First-principles data

When cubic ThMgAg2 in Fm-3m is calculated with r²SCAN, the computed bandgap energy is 0.00 eV. When orthorhombic Li2SnTeO6 in Pnn2 is calculated with r²SCAN, the formation energy is -1.75 eV per atom. When tetragonal BaCrS2 in P4/nmm is calculated with r²SCAN+rVV10, the highest magnetic moment on any atom is 3.28 μB, the μ_0M_s is 0.00 T, the unsigned degree of spin polarisation at EF is 0.0 % and the energy of the lowest non-ferromagnetic order relative to the ferromagnetic state is -4 meV per magnetic atom. When tetragonal RuO2 (ruthenium dioxide) in P4_2/mnm is calculated with r²SCAN, the formation energy is -1.19 eV per atom. When it is measured, the formation enthalpy is -305 kJ/mol. When monoclinic CoAlVO5 in C2/c is calculated with r²SCAN+U, the mass per unit volume is 4.02 g/cm3. When cubic ScRhAs in F-43m is calculated with r²SCAN, the net magnetic moment μ is 0.00 μB per atom. We ran HSE on alpha-bismuth triborate and found that its computed smallest direct gap is 5.73 eV. We ran r²SCAN, on the structure from r²SCAN+rVV10, of the electrons alone on monoclinic RbTlPbO2 in P2_1/c and found that its r2SCAN refractive index is 2.354 and its r2SCAN birefringence is 0.354. We ran PET-MAD corrected by r²SCAN, by classical dynamics at 300 K on trigonal lanthanum scandium borate and found that its αL(300 K) from MD with a DFT-corrected MLIP is 5.7 10⁻⁶/K. When orthorhombic TlF (thallium fluoride) in Pbcm is calculated with r²SCAN+rVV10, the formation energy is -1.90 eV per atom. Measurements on it find a formation enthalpy of -1.68 eV/atom (298 K). We ran r²SCAN+U on tetragonal K5V12O6F17 in P4/mmm and found that its average volume per atom is 13.1 Å^3/atom. When orthorhombic tungsten monoboride is calculated with r²SCAN, the mass per unit volume is 15.62 g/cm3, the E_coh is 7.44 eV per atom and the D(EF) is 0.38 per eV per atom. In the lab, it shows a density of 16 g/cm³ (β). In the lab, WB (tetragonal, I41/amd) shows a cohesive energy of 7.73 eV per atom (atomization energy from thermochemical data at 298 K). We ran r²SCAN on tetragonal RbCu2F7 in P4/nbm and found that its mass per unit volume is 4.24 g/cm3, its energy above the lowest-energy combination of other phases is 7 meV per atom and its E_coh is 3.45 eV per atom. We ran r²SCAN+rVV10 on Eu8Cl15F in Pm and found that its highest magnetic moment on any atom is 6.88 μB, its μ_0M_s is 1.11 T and its energy of the lowest non-ferromagnetic order relative to the ferromagnetic state is 1 meV per magnetic atom. We ran r²SCAN on trigonal EuGeTaO6 in P312 and found that its formation energy is -2.71 eV per atom. We ran r²SCAN on rhombohedral LiNbN2 in R-3m and found that its formation energy is -1.10 eV per atom. When alpha-platinum dioxide in P-3m1 (compare: structure) is calculated with LDA against the same structure, the total energy in the local density approximation minus that of the lower structure in the attempt's report is 81 meV per atom. When orthorhombic RbLiCl2 in Cmcm is calculated with r²SCAN0, the computed bandgap energy is 7.65 eV. When orthorhombic CsAu (cesium auride) in Cmcm is calculated with HSEsol, the average volume per atom is 38.9 Å^3/atom. Experimentally, CsAu (Pm-3m) has a volume of 38.71 Å³/atom (diffraction). When cubic Cs2TlInF6 in Fm-3m is calculated with HSE06, on r²SCAN's cells, the pressure coefficient of the HSE06 band gap is -94.7 meV per GPa and the volume deformation potential aV of the HSE06 bandgap is 3.59 eV. We ran r²SCAN+U+rVV10 on tetragonal MnBr2 (manganese(II) bromide) in I-42d and found that its formation energy is -1.17 eV per atom. In experiments on MnBr2 (P-3m1), the formation enthalpy is -92 kcal/mol, or -1.33 eV/atom (298 K, from Mn(s) and liquid Br2, evaluated from literature data). When monoclinic AlTaO4 (aluminum tantalate) in C2/m is calculated with GGA-PBE, the net magnetic moment μ is 0.00 μB per atom. When monoclinic LiCaC2N in Cm is calculated with r²SCAN, the average volume per atom is 12.5 Å^3/atom. We ran r²SCAN on tetragonal CaFe2HgAs2 in P4mm and found that its highest magnetic moment on any atom is 2.83 μB, its μ_0M_s is 0.00 T, its unsigned degree of spin polarisation at EF is 0.0 % and its energy of the lowest non-ferromagnetic order relative to the ferromagnetic state is -104 meV per magnetic atom.